Calculated properties

- Sr5Nb4O15 (space group P-3c1): r2SCANh unit-cell edge length a 5.657 Å, cell length c 22.917 Å; vs observed: a = 5.666, c = 22.968 Å (293 K, diffraction)